Formula, Symmetry, Case, measured, Theory, Remark, Result
GeP, R-3m, on the lattice of SiP, unstrained GeP (C2/m): band gap 0.9 eV, MGGAC, -, computed lowest direct bandgap 2.519 eV
C₃HClO₃, "P2₁/c, No. 14", -, -, DD-r2SCANH, -, computed lowest direct bandgap 8.143 eV
Sr4Zn2N2AsP, Pm, -, -, HSE06, -, computed lowest direct bandgap 1.708 eV
C₁₀H₁₂N₂O₄, "P-1, No. 2", -, -, HSE06+D3, -, computed lowest direct bandgap 5.332 eV
Al₂SSe₂, "Cc, No. 9", -, -, DD-RSH-CAM, -, computed lowest direct bandgap 4.189 eV
Si₃CO₈, "C2, No. 5", -, -, PBEsol, -, computed lowest direct bandgap 6.044 eV
BaSrNb₄O₁₂, "P2/m, No. 10", (100) in-plane biaxial strain of +2.4%, "unstrained Ba0.5Sr0.5Nb2O6 (alloy, P4bm): smallest direct gap 4.4 eV (photoelectrolysis quantum efficiency)", DSH, -, computed lowest direct bandgap 5.303 eV
In₃AlO₆, "Cmc2₁, No. 36", fixed Lu₃AlO₆ cell, -, HSE06, -, computed lowest direct bandgap 1.645 eV
Mg₂InSbO₆, "R3, No. 146", uniaxially strained by -2% along [0001], -, HSE06, -, "computed lowest direct bandgap 4.313 eV; median energy of optical excitations 11.48 eV; ΔE vs. the undeformed cell 3.342 meV/atom; uniaxial stress (+ tensile, − compressive) -4.560 GPa"
CaInI₃, "P2₁/m, No. 11", -, -, HSE06, -, computed lowest direct bandgap 3.558 eV; reciprocal of the direction-averaged inverse hole effective mass 0.694 m₀
MgBi₂O₄, "C2/m, No. 12", P = 4.5 GPa, -, r2SCAN0+SOC, -, computed lowest direct bandgap 4.305 eV
Li₄HF₃, "Pm-3m, No. 221", uniaxially strained by +1.5% along [111], -, LDA, -, computed lowest direct bandgap 6.841 eV
Ga₇AlTeSe₇, "P3m1, No. 156", -, -, r²SCAN, -, computed lowest direct bandgap 1.093 eV
Ba2CdS3, Pnma, -, -, GW (G₀W₀@r2SCAN), -, computed lowest direct bandgap 3.266 eV
La₄Ti₃O₁₂, "R-3, No. 148", (0001) in-plane biaxial strain of +1.6%, "unstrained La4Ti3O12 (R-3): band gap 3.95 eV (powder, diffuse reflectance onset)", GW (G₀W₀@HSE06), -, computed lowest direct bandgap 4.834 eV
Li2SrNb2O7, I4/mmm, +1% biaxial strain in the (001) plane, -, GLLB-SC, -, computed lowest direct bandgap 4.193 eV
CdI2-type SiS₂, -, -, -, HSE06+D3(BJ), -, computed lowest direct bandgap 2.877 eV; median energy of optical excitations 7.471 eV
C₇H₇IN₂S, "P-1, No. 2", P = 2 GPa, -, r2SCAN-L, -, computed lowest direct bandgap 3.067 eV
AgSnTlS₃, "Cmcm, No. 63", "(001) biaxial strain, ε_∥ = +1.6%, ε_⊥ = 0", -, MS2, -, computed lowest direct bandgap 0.619 eV
SeO3, Ama2, -, -, HSE06+D3, -, computed lowest direct bandgap 4.280 eV; reciprocal of the direction-averaged inverse hole effective mass 2.687 m₀
K₃ClBr₂, "P-3m1, No. 164", -, -, SOGGA11-X, -, computed lowest direct bandgap 7.013 eV
Cd5HgSSe5, P3m1, -, -, LDA, doubtful: the gap is so narrow that the bands may be crossed or inverted, computed lowest direct bandgap 0.116 eV
AuS₂TaO₇, "Cmcm, No. 63", -, -, DD-r2SCANH, -, computed lowest direct bandgap 3.631 eV; median energy of optical excitations 9.923 eV
Mo₂O₂ICl₇, "P1, No. 1", (100) in-plane biaxial strain of -0.75%, -, TPSSh, -, computed lowest direct bandgap 1.174 eV
Cs₂InCl₅, "P4/mmm, No. 123", -, -, TPSS, -, computed lowest direct bandgap 3.352 eV
Sr₂GeO₄, "Fddd, No. 70", uniaxially strained by -0.8% along [100], -, HSE06, -, computed lowest direct bandgap 5.333 eV
MgY₂O₄, "Cmce, No. 64", -, -, PBEsol, -, computed lowest direct bandgap 4.022 eV
FeIrO4, I41md, -, -, HSE06, doubtful, computed lowest direct bandgap 1.344 eV
MgPb₂Zn₃Te₆, "P3m1, No. 156", fixed MgHg₂Zn₃Te₆ cell, -, HSE12s, -, computed lowest direct bandgap 1.268 eV
kesterite Ag₂ZnSiS₄, -, (001) in-plane biaxial strain of -4.5%, "unstrained Ag2ZnSiS4 (monoclinic, Pc): band gap 3.28 eV (direct)", PBEsol, -, computed lowest direct bandgap 1.699 eV
CsHgN₃O₆, "R3, No. 146", -, -, SCAN0, -, computed lowest direct bandgap 4.590 eV
C₄Br₄S₃, "P-1, No. 2", P = 1 GPa, -, LDA, -, computed lowest direct bandgap 1.283 eV